Computed values

## AlRh2Mo in No. 139
PBEsol results
volume: 14 Å³ per atom

## Nb3Ru in Fm-3m
r²SCAN results
electron-phonon coupling constant λ: 0.298
electronic mean free path at T = 300 K: 11.46 nm

## Ca3Sr3GeO8 in No. 12, +3% biaxial strain in the (001) plane, other dimensions held
PBEsol results
lowest optical phonon frequency at Γ (imaginary shown as negative): 56.45 cm⁻¹
⟨ε∞⟩: 3.713
orientationally averaged refractive index in the long-wavelength limit: 1.927

## ZnMgO2 in No. 166, +5.4% shear strain between [0001] and [11-20]
r2SCAN+rVV10 results
calculated direct band gap: 3.591 eV
experiment: ZnMgO2 (alloy, P63mc): band gap 4.5 eV (film)

## SnZnS2 in P3m1
r²SCAN results
calculated direct band gap: 1.489 eV

## Au2In3Sb in P-4m2
r²SCAN results
ρλ figure of merit for c-axis transport: 17.61 10⁻¹⁶ Ω m²

## InZn2CuSr in No. 44, on the lattice of SrAgZn2In
HSE06 results
D(E) averaged from about 0.2 eV below to about 0.2 eV above EF: 0.489 states/eV per atom

## TaIr in P4/mmm
PBEsol+SOC results
volume: 16 Å³ per atom
experiment: TaIr (Pmma): volume 15.47 Å³/atom (diffraction)